Simulation summary

AgCuBr6 (P312) was studied in r2SCAN, where its calculated E_gap equals 0.00 eV.

U2Co3Si (P63/mmc) was studied in MACE-MPA-0 (machine-learned potential), where its average volume per atom equals 13.9 A^3/atom.

Within SevenNet-l3i5 (machine-learned potential), Ba2FeNi3P8 (P-4m2) is found to have a modulus of rigidity (Hill average) of 36.75 GPa, a modulus of elasticity (Hill average) of 97.41 GPa, a c11 of 151.8 GPa, a c12 of 69.61 GPa, a c13 of 62.77 GPa and a c33 of 143.6 GPa.

Within LC-ωPBE, HgZn2SeTe2 (P3m1) is found to have a calculated E_gap of 5.12 eV.

MnTaSe3 (P21/m) (P = 2 GPa) was studied in HSEsol, where its total magnetic moment per atom equals 0.00 μB/atom.

Co6Ge5Al (Cmmm) was studied in MACE-MPA-0 (machine-learned potential), where its bulk modulus equals 190 GPa.

Within r²SCAN+rVV10, ordered Rb2Na0.5Li0.5BP2 (Cm) is found to have a calculated E_gap of 2.08 eV.

Sr6In2O (Fm-3m) was studied in HSE06, where its calculated E_gap equals 0.00 eV.

Within HSE06+D3(BJ), HfZrTaTe6 (Cm) is found to have an E_form of -0.80 eV per atom.

Within PBEsol, YCu (Cmcm) (fixed YAu cell) is found to have an electronic density of states near the Fermi level (within about 0.2 eV) of 0.866 states/eV per atom, a mean Fermi velocity ⟨vF⟩ of 2.929 10⁵ m/s, a modulus of rigidity (Hill average) of 13.69 GPa, a modulus of elasticity (Hill average) of 37.09 GPa, an isotropic Poisson ratio (VRH) of 0.355 and an aggregate compressional wave velocity VP of 3.327 km/s. In the lab, unstrained YCu (Pm-3m) shows a Poisson's ratio of 0.3 (from measured elastic constants).

MgSc2HfO6 (R-3) was studied in SevenNet-l3i5 (machine-learned potential) (remark: without LO-TO splitting), where its highest phonon wavenumber at q = 0 (without LO–TO splitting) equals 628 1/cm.

Within PBEsol, SrCuAs (P4/nmm) is found to have an average volume per atom of 21.3 A^3/atom.

Within PBEsol, Gd3Te2F4 (I4/mmm) is found to have a transverse wave speed cT in a polycrystalline solid of 1.989 km/s and a Debye temperature (elastic) of 248.6 K.

Within LDA, delafossite CuAlO2 (R-3m) (-1% uniaxial strain along [0001]) is found to have an average volume per atom of 9.6 A^3/atom. In experiments on unstrained CuAlO2 (R-3m), the volume is 10.04 Å³/atom (diffraction).

Within PET-OMat-S (machine-learned potential), CrFe5Ga2 (I4/mmm) is found to have a c44 of 119.7 GPa, an isotropic Poisson ratio (VRH) of 0.285, an aggregate compressional wave velocity VP of 5.392 km/s, a transverse wave speed cT in a polycrystalline solid of 2.957 km/s and a Debye temperature (elastic) of 435.8 K.

Within PET-OMat-S (machine-learned potential), CrMoMn2Rh12 (I4/mmm) is found to have an average volume per atom of 13.9 A^3/atom.

Within r2SCAN, Au2GaAsSe4 (I-4) is found to have a strong-absorption onset (α = 10 μm⁻¹) of 1.184 eV, a power reflection coefficient at 589 nm of 40.83 %, a real part of the complex refractive index at 589 nm of 2.953, an optical constant k at λ = 589 nm of 2.083, a real part of the complex refractive index at 193 nm of 2.024 and an optical constant k at λ = 193 nm of 1.811.

zinc metavanadate (ZnV2O6) (C2) was studied in HSE06, where its strong-absorption onset (α = 10 μm⁻¹) equals 4.376 eV, its power reflection coefficient at 589 nm equals 14.57 %, its real part of the complex refractive index at 589 nm equals 2.235, its optical constant k at λ = 589 nm equals 0.000, its real part of the complex refractive index at 193 nm equals 2.608 and its optical constant k at λ = 193 nm equals 1.400.

Within r2SCAN, ordered Nb0.5Ta0.5C (P3m1) is found to have an E_form of -0.20 eV per atom.

Within r²SCAN+rVV10, tantalum(IV) sulfide (TaS2) (R-3m) (uniaxial [11-20] strain of -1%) is found to have a calculated E_gap of 0.00 eV.

Ca2LaYIn4Si4 (C2/m) was studied in HSE06, where its average volume per atom equals 24.9 A^3/atom.

Within rVV10, C28H22O2S4 (P21/c) (P = 4 GPa) is found to have a lowest q = 0 optical phonon frequency ν_opt (minus sign if imaginary) of 10.93 1/cm.

TiIr4Ge3 (I4/mmm) was studied in HSE06, where its electronic density of states near the Fermi level (within about 0.2 eV) equals 0.529 states/eV per atom.

Within BEEF-vdW, TlIrS2 (P63/mmc) is found to have an average volume per atom of 21.4 A^3/atom.